Computed values

[PBE0@PBE] MgZnO2 (R-3m), uniaxial [0001] strain of -1.2%: computed lowest direct bandgap = 5.279 eV; vs experiment: MgZnO2 (alloy, P63mc): band gap = 4.5 eV (film)
[PBEsol] L12 PtNi3: bulk modulus B0 = 236 GPa
[PBE] B2 CoAl: electronic density of states near the Fermi level (within about 0.2 eV) = 0.415 states/eV per atom, largest atomic spin magnetic moment = 0.000 μB
[r2SCAN] Mn3Co3Pt2 (P4mm), -2.4% uniaxial strain along [110] (remark: not the ground state): magnetic moment = 2.24 μ_B/atom
[PBEsol] InGa3O6 (Cm), uniaxial [001] strain of +0.8%: computed lowest direct bandgap = 1.595 eV; vs experiment: In0.5Ga1.5O3 (alloy, monoclinic beta-Ga2O3 type (dominant), C2/m): band gap = 4.55 eV (film)
[r2SCAN] HfZrS4 (I-4m2): cell volume per atom = 23.9 Å³/atom
[LDA] Ge2C (P3m1): electronic density of states near the Fermi level (within about 0.2 eV) = 0.159 states/eV per atom
[PET-OMat-S+D3(BJ) (machine-learned potential)] Al2Zr2O7 (C2/m), at 12 GPa: cell volume per atom = 11.3 Å³/atom